Crystal, Symmetry, System, Method, Remark, Result, measured
alpha-yttrium, -, uniaxial strain ε = -0.75% along [11-20], r²SCAN+rVV10, -, mean density of states in a window of roughly ±0.2 eV centred on E_F 1.859 states/eV per atom; average electron speed at the Fermi level 2.795 10⁵ m/s; energy difference ΔE with respect to the unstrained lattice 0.417 meV/atom; stress along the uniaxial loading direction (positive for tension) -0.509 GPa, -
monoclinic CSi7, #6, -, GFN1-xTB (tight binding), -, mean density of states in a window of roughly ±0.2 eV centred on E_F 0.041 states/eV per atom, -
LaYTi2O6, P-3m1, -, LDA, doubtful, mean density of states in a window of roughly ±0.2 eV centred on E_F 0.438 states/eV per atom, -
hexagonal manganese diboride (MnB2), #191, -, LDA, not the ground state, mean density of states in a window of roughly ±0.2 eV centred on E_F 0.341 states/eV per atom; average electron speed at the Fermi level 4.681 10⁵ m/s; spin polarisation near the Fermi level -2.35 %; maximum atom-resolved spin moment 1.641 Bohr magnetons, "ordered moment = 2.6 μB (powder, for Mn, neutron diffraction)"
tetragonal SmCe, #123, -, PBEsol, -, mean density of states in a window of roughly ±0.2 eV centred on E_F 5.110 states/eV per atom; average electron speed at the Fermi level 1.156 10⁵ m/s; spin polarisation near the Fermi level 49.44 %; maximum atom-resolved spin moment 5.489 Bohr magnetons, -
tetragonal HfTaC2, #115, (100) plane strained biaxially by -2%, PBEsol, -, mean density of states in a window of roughly ±0.2 eV centred on E_F 0.329 states/eV per atom; average electron speed at the Fermi level 6.020 10⁵ m/s; energy difference ΔE with respect to the unstrained lattice 11.16 meV/atom; half-trace of the in-plane stress tensor (compression negative) -5.860 GPa, -
orthorhombic FeCoNi, #44, (001) plane strained biaxially by +2%, LDA, -, mean density of states in a window of roughly ±0.2 eV centred on E_F 1.263 states/eV per atom; average electron speed at the Fermi level 2.321 10⁵ m/s; spin polarisation near the Fermi level -71.89 %; maximum atom-resolved spin moment 2.548 Bohr magnetons, -
Heusler TaRu2Al, Fm-3m, at 10 GPa, WC, -, mean density of states in a window of roughly ±0.2 eV centred on E_F 0.037 states/eV per atom, -
trigonal ordered W0.5Mo0.5N, #156, (10-10) plane strained biaxially by -2%, revPBE, -, mean density of states in a window of roughly ±0.2 eV centred on E_F 0.699 states/eV per atom; half-trace of the in-plane stress tensor (compression negative) -6.516 GPa, -
MgCu2-type ScAl2, -, uniaxial strain ε = +0.75% along [111], PBE, -, mean density of states in a window of roughly ±0.2 eV centred on E_F 0.610 states/eV per atom; energy difference ΔE with respect to the unstrained lattice 0.456 meV/atom; stress along the uniaxial loading direction (positive for tension) 1.114 GPa, -
trigonal Pb3Ge5, #156, -, LDA, -, mean density of states in a window of roughly ±0.2 eV centred on E_F 0.354 states/eV per atom, -
AgGaOSe, Pmm2, at 2 GPa, LDA, -, mean density of states in a window of roughly ±0.2 eV centred on E_F 0.350 states/eV per atom; average electron speed at the Fermi level 5.982 10⁵ m/s, -
monoclinic Ti4Fe2O, #12, (001) plane strained biaxially by +1.5%, PBE, doubtful, mean density of states in a window of roughly ±0.2 eV centred on E_F 0.960 states/eV per atom; energy difference ΔE with respect to the unstrained lattice 4.194 meV/atom; half-trace of the in-plane stress tensor (compression negative) 3.277 GPa, -
tetragonal IrCo2Ni, #123, 16 GPa, WC, -, mean density of states in a window of roughly ±0.2 eV centred on E_F 1.519 states/eV per atom; average electron speed at the Fermi level 2.652 10⁵ m/s; spin polarisation near the Fermi level -27.41 %; maximum atom-resolved spin moment 1.304 Bohr magnetons, -
orthorhombic NbCuCoAg, #47, -, PBEsol, -, mean density of states in a window of roughly ±0.2 eV centred on E_F 0.866 states/eV per atom; average electron speed at the Fermi level 3.495 10⁵ m/s, -
anti-rutile dititanium nitride, -, (001) plane strained biaxially by -0.8%, PBE, -, mean density of states in a window of roughly ±0.2 eV centred on E_F 0.498 states/eV per atom; energy difference ΔE with respect to the unstrained lattice 2.621 meV/atom; half-trace of the in-plane stress tensor (compression negative) -3.649 GPa, -